- BSeCl (space group Amm2), +1% uniaxial strain along [010]: HSE06+D3 (remark: without LO-TO splitting) highest zone-center phonon 1014 cm⁻¹
- cubic MgYPt2 (space group Fm-3m, no. 225): GGA-PBEsol (remark: without LO-TO splitting) highest zone-center phonon 245 cm⁻¹
- hexagonal BaSi2 (space group P6/mmm, no. 191), ε_biax = -2% in the (11-20) plane: SevenNet-0 (machine-learned potential) (remark: without LO-TO splitting) highest zone-center phonon 283 cm⁻¹; vs measured: BaSi2 (orthorhombic, Pnma): highest zone-centre phonon 486 cm⁻¹ (film, Raman microscopy)
- monoclinic Cu2TiS3 (space group C2/m, no. 12): r2SCAN meta-GGA (remark: without LO-TO splitting) highest zone-center phonon 388 cm⁻¹
- TaVGa2 (space group Amm2), +0.8% biaxial strain in the (001) plane: r2SCAN meta-GGA (remark: without LO-TO splitting) highest zone-center phonon 307 cm⁻¹
- monoclinic PbMgSSe (space group C2/m, no. 12): GGA-PBEsol (remark: without LO-TO splitting) highest zone-center phonon 243 cm⁻¹
- rhombohedral BaAs2Te4 (space group R-3m, no. 166): rVV10 (remark: without LO-TO splitting) highest zone-center phonon 176 cm⁻¹
- orthorhombic Ag3PS4 (space group Pmn21, no. 31), ε_biax = -0.5% in the (100) plane: r2SCAN meta-GGA (remark: without LO-TO splitting) highest zone-center phonon 534 cm⁻¹
- tetragonal Ta5V (space group P4/mmm, no. 123), uniaxial [110] strain of +1.5%: PET-OMat-S (machine-learned potential) (remark: without LO-TO splitting) highest zone-center phonon 192 cm⁻¹
- Ti2CuGe (space group P4/mmm): optB88-vdW (remark: without LO-TO splitting) highest zone-center phonon 299 cm⁻¹
- tetragonal Co4Si (space group I4/m, no. 87): GGA-PBEsol (remark: without LO-TO splitting) highest zone-center phonon 334 cm⁻¹
- hexagonal LaRh3Al2 (space group P6/mmm, no. 191): HSE06 hybrid DFT (remark: without LO-TO splitting) highest zone-center phonon 389 cm⁻¹